Computed values

| Crystal | Symmetry | Case | experiment | Method | Remark | Result |
|---|---|---|---|---|---|---|
| LaPtSn | P-6m2, hexagonal | (11-20) in-plane biaxial strain of -3.6% | - | WC | - | density of electronic states g(E) within roughly 0.2 eV on either side of the Fermi level 0.471 states/eV per atom; average Fermi velocity 4.483 10⁵ m/s |
| Al2Ga3InN6 | P-4m2, tetragonal | - | - | B3LYP | - | calculated VBM–CBM gap 3.12 eV |
| Li2BaSnO4 | I-42m | - | - | DFT (PBEsol) | - | volume per atom 13.8 Å³ per atom |
| As2Cd | I4122, tetragonal | (110) in-plane biaxial strain of -1.5% | - | r2SCAN meta-GGA | - | volume per atom 24.9 Å³ per atom |
| LaSSeTl | R3m, rhombohedral | - | - | DFT (PBEsol) | - | volume per atom 29.4 Å³ per atom |
| D022 VPd3 | I4/mmm | +1.5% shear strain between [100] and [001] | - | PBEsol+DMFT | - | maximum PM-phase persistent d-shell moment 1.071 Bohr magnetons; instantaneous d-shell moment (maximum over sites) 2.209 Bohr magnetons; effective mass enhancement 1.837 |
| Al5As4Sb | I-4m2, tetragonal | +0.5% [001] uniaxial strain | - | MS1 | - | volume per atom 24.5 Å³ per atom |
| MgO6RuSi2 | C2/m, monoclinic | - | - | HSE06 hybrid DFT | - | electron effective mass m* 0.46 mₑ |
| C4NbSi2Ta | P3m1, trigonal | (10-10) in-plane biaxial strain of -4.5% | - | DFT (PBEsol) | without LO-TO splitting | ω_max(Γ) 811 1/cm |
| CdHgMg2Se4 | I-4, tetragonal | - | - | MACE-MPA-0 (machine-learned potential) | - | G_H 15.32 GPa; polycrystalline Young's modulus (Hill) 40.86 GPa; highest Γ-point phonon frequency of the simulation cell 253.6 1/cm; mixing energy relative to MgHgSe2 and MgCdSe2 in the I-42d structure 0.259 meV atom⁻¹; polycrystalline Poisson's ratio ν (Hill average) 0.334; polycrystalline longitudinal sound velocity 3.546 km/s |
| RbAlBrCl5 | P1 | - | - | r2SCAN+D3(BJ)-ATM | - | calculated VBM–CBM gap 2.96 eV |
| AlGa3N4 | I-42m, tetragonal | -3% [001] uniaxial strain | Al0.25Ga0.75N (alloy): optical gap = 4.2 eV (film, nanostructure, 10 K, approximate absorption edge, waveguide layer in GaN quantum dot heterostructure, photoluminescence excitation) | HSE06 hybrid DFT | - | calculated VBM–CBM gap 3.62 eV |
| Ga3HfN3Zr5 | Cm, monoclinic | - | - | r2SCAN+rVV10+SOC | - | density of electronic states g(E) within roughly 0.4 eV on either side of the Fermi level 0.361 states/eV per atom |
| ω-Nb | - | - | - | HSE06 hybrid DFT | without LO-TO splitting | ω_max(Γ) 204 1/cm |
| chalcopyrite N2SiZn | - | (001) in-plane biaxial strain of -1.2% | - | DFT (PBEsol) | - | volume per atom 10.1 Å³ per atom |
| Zn2HfSnO6 | P21/c | - | - | TASK | - | electron effective mass m* 0.33 mₑ |
| GeSi2VW2 | Cmmm, orthorhombic | - | - | DFT (PBEsol) | without LO-TO splitting | ω_max(Γ) 417 1/cm |
| tetragonal KN3 | I4/mcm | -3% uniaxial strain along [100] | unstrained KN3 (I4/mcm): volume = 16.62 Å³/atom (diffraction) | DFT (PBEsol) | - | volume per atom 16.0 Å³ per atom |
| Ru2Si3 | I4/mmm, tetragonal | - | Ru2Si3 (P-4c2): volume = 13.47 Å³/atom (diffraction) | r2SCAN meta-GGA | - | volume per atom 12.9 Å³ per atom |
| GaRh2Ta | I4/mmm, tetragonal | - | - | LAK | - | volume per atom 15.3 Å³ per atom |
| AlCoSb | F-43m, cubic | - | - | optPBE-vdW | - | incompressibility 109 GPa |
| Al3Co | Cmcm, orthorhombic | - | - | r2SCAN meta-GGA | without LO-TO splitting | ω_max(Γ) 437 1/cm |
| Pb4S2SeTe | P4mm, tetragonal | +4.5% [100] uniaxial strain | - | MS-PBEl | - | energy relative to the unstrained structure 9.622 meV atom⁻¹; tension-positive uniaxial stress 2.309 GPa |
| CNTi8 | Fm-3m, cubic | - | - | DFT (PBEsol) | - | incompressibility 164 GPa |
| ScPt2Si2 | I4/mmm | on the lattice of ScNi2Si2 | - | DFT-LDA | - | density of electronic states g(E) within roughly 0.2 eV on either side of the Fermi level 0.432 states/eV per atom |
| Cu3Sn4 | C2/m, monoclinic | lattice fixed to that of Au3Sn4 | - | DFT (PBEsol) | - | softest optical mode frequency at q = 0 (negative if unstable) 42.83 1/cm |
| Al2As2GaSb | P1, triclinic | - | - | TASK | - | m_h* (harmonic average over directions) 0.282 mₑ |
| B6As5N | P31m | - | - | DFT (PBEsol) | - | orientationally averaged electronic relative permittivity ε_r,∞ 9.743; lattice thermal conductivity at 300 K, averaged over x, y and z 125.0 W/m-K; κ_lat ⊥ c at 300 K 126.5 W/m-K; c-axis lattice thermal conductivity at 300 K 122.1 W/m-K; average κ_L at 300 K (isotopically pure) 126.8 W/m-K; zero-frequency electronic refractive index (directional average) 3.121 |
| Si5Sn | I-4m2, tetragonal | +3% [001] uniaxial strain | - | revPBE0 | - | calculated VBM–CBM gap 1.44 eV |
| Hg3Mg3Se7Zn | R3, rhombohedral | - | - | HSE06 hybrid DFT | - | calculated VBM–CBM gap 1.65 eV |
| TaW2CN2 | Amm2 | - | - | HSE06 hybrid DFT | doubtful: it includes the strain energy of another functional's geometry | E_f -0.43 eV/atom |
| AlRh | I41/amd | - | - | PET-OMAD-S (machine-learned potential) | - | volume per atom 13.6 Å³ per atom |